DFT results

PET-OMAD-S (machine-learned potential) run on ZrTaPt8 (Cmmm) finished: volume per atom = 15.7 Å³ per atom
PBEsol+D3 run on monoclinic CdClI (Cm, No. 8), Cm ordered phase, 50% dissimilar pairs finished: volume per atom = 27.5 Å³ per atom
SevenNet-0 (machine-learned potential) run on ReIr3 (P63/mmc) finished: volume per atom = 14.6 Å³ per atom
PBEsol run on orthorhombic Sc₆FeAg₂ (Amm2, No. 38), biaxial ε∥ = -0.8%, (010) plane finished: volume per atom = 20.0 Å³ per atom
r²SCAN+rVV10 run on tetragonal PtNi₃ (I4/mmm, No. 139) finished: volume per atom = 11.7 Å³ per atom
HSE06 run on MgCdHg4Se2Te4 (C2) finished: volume per atom = 32.4 Å³ per atom
TPSS run on Hf2TiRu (P4/mmm) finished: volume per atom = 18.1 Å³ per atom
r2SCAN run on cubic UAgCu₄ (F4̄3m, No. 216) (remark: not the ground state; doubtful) finished: volume per atom = 15.1 Å³ per atom
PET-OMat-S (machine-learned potential) run on ε-Fe2N-type tungsten semicarbide, uniaxially strained by +1.6% along [0001] finished: volume per atom = 12.7 Å³ per atom
r2SCAN run on rhombohedral Ga₃Al₅Sb₇As (R3m, No. 160) finished: volume per atom = 28.5 Å³ per atom
rev-vdW-DF2 run on trigonal TaW₃SSe₇ (P3m1, No. 156), uniaxially strained by -0.5% along [112̄0] finished: volume per atom = 20.6 Å³ per atom
PBEsol run on MnAlGe (I4mm) finished: volume per atom = 12.8 Å³ per atom; vs measured: MnAlGe (P4/nmm): volume = 15.15 Å³/atom (diffraction)
r²SCAN+D3(BJ)-ATM run on triclinic C₇H₅NO₅ (P1̄, No. 2) finished: volume per atom = 9.7 Å³ per atom; vs measured: volume = 10.21 Å³/atom (298 K, diffraction)
r2SCAN run on KHg2F5 (Immm) finished: volume per atom = 15.5 Å³ per atom
BLYP run on tetragonal TaWB (P4/mbm, No. 127) finished: volume per atom = 13.5 Å³ per atom
r²SCAN+rVV10 run on rhombohedral Rh₂RuAl₄ (R3m, No. 160), biaxial ε∥ = +1%, (0001) plane finished: volume per atom = 14.5 Å³ per atom
AM05 run on Bi3O4Br (P4/mmm) finished: volume per atom = 18.0 Å³ per atom; vs measured: Bi3O4Br (Pnna): volume = 19.23 Å³/atom (diffraction)
PBEsol run on SnC (Fm-3m) finished: volume per atom = 13.3 Å³ per atom
PBEsol run on monoclinic HfTaNb₄B₈ (C2/m, No. 12) finished: volume per atom = 10.4 Å³ per atom
PBEsol run on monoclinic In₂B₃P₄Sb (Cm, No. 8) finished: volume per atom = 17.3 Å³ per atom
r2SCAN run on CdGeP2 (P-4m2) finished: volume per atom = 22.5 Å³ per atom; vs measured: CdGeP2 (I-42d): volume = 22.15 Å³/atom (diffraction)
MACE-MPA-0 (machine-learned potential) run on monoclinic Ru₂CuAl (P2/m, No. 10) finished: volume per atom = 13.6 Å³ per atom
HSE06 run on monoclinic CsLiTeBr₄Cl₂ (C2, No. 5), 8 GPa finished: volume per atom = 25.5 Å³ per atom
r²SCAN+rVV10 run on tetragonal Pd₃InSn₂ (P4mm, No. 99) finished: volume per atom = 18.7 Å³ per atom